First-principles data

RhTeCl (space group C2/m)
functional: r²SCAN+rVV10
remark: without LO-TO splitting
highest Γ-point phonon frequency: 249 1/cm
measured: RhTeCl (C2/m): highest zone-centre phonon = 252 cm⁻¹ (powder, film, 295 K, far-infrared transmission)

AgAuI2 (space group I-42d)
functional: r²SCAN+rVV10
calculated density: 6.88 g cm⁻³
energy relative to the most stable decomposition products: 123 meV per atom
cohesive energy: 2.51 eV/atom

NdSbTe (space group P4/nmm)
functional: r²SCAN+rVV10
formation energy: -1.41 eV/atom

BaCu2 (space group P6/mmm)
functional: r²SCAN, from the optical spectrum
intraband plasma frequency: 4.12 eV

RbScOF2 (space group P4/mmm)
functional: HSE06
calculated min. direct gap: 5.44 eV

La5As2O10(N3) (space group C2/m)
functional: r²SCAN+rVV10
static dielectric constant: 14.2

Rb4UO5 (space group I4)
functional: HSE06
calculated min. direct gap: 4.05 eV

Na2H4Te2O7 (space group P-1)
functional: r2SCAN
atomic volume: 13.0 Å³ per atom

Li2(N3)Cl (space group C2/m)
functional: r2SCAN
high-frequency relative permittivity: 2.71
lowest optical phonon frequency: 39 1/cm
maximum phonon frequency ω_max at Γ (with NAC): 2262 1/cm
Li vibrational wavenumber (in phase with its own images): 279 1/cm

rock-salt AgBr
functional: r2SCAN
atomic volume: 24.2 Å³ per atom
measured: volume = 24.07 Å³/atom (diffraction)

RbAsCl6 (space group R-3)
functional: r²SCAN+rVV10
calculated E_gap: 1.55 eV

CsHgBO3 (space group P213)
functional: HSE06
calculated E_gap: 1.81 eV

LiRh2P (space group Fm-3m)
functional: a learned potential, quasi-harmonic to first order, on a structure that the potential relaxed and DFT didn't
average linear thermal expansion coefficient at room temperature (machine-learning potential): 11.8 ppm/K
MLIP-predicted mean CLTE, 300 K to 1000 K: 12.8 ppm/K
Grüneisen γ (300 K, ML potential): 2.40
α_V K_T (300 K, ML potential): 7.33 MPa/K
MLIP-predicted coefficient of thermal expansion α_a at room temperature: 11.8 ppm/K
linear thermal expansion coefficient along the b axis at room temperature from a machine-learned potential: 11.8 ppm/K

DyRhBi (space group F-43m)
functional: isotropic Eliashberg theory in PBEsol
superconducting T_c within the isotropic approximation to Eliashberg theory: 1.4 K

Y2Zn2In (space group P4/mbm), wavelength: 300, thickness: 10
functional: PBE
chroma C*: 2
solar absorptance of a flat surface: 40 %
luminous transmittance T_lum at a film thickness of 10 nm: 29 %
spectral width of the hyperbolic region: 0.00 eV

CsKHfCl6 (space group P-43m)
functional: r2SCAN
total magnetic moment per atom: 0.00 μ_B/atom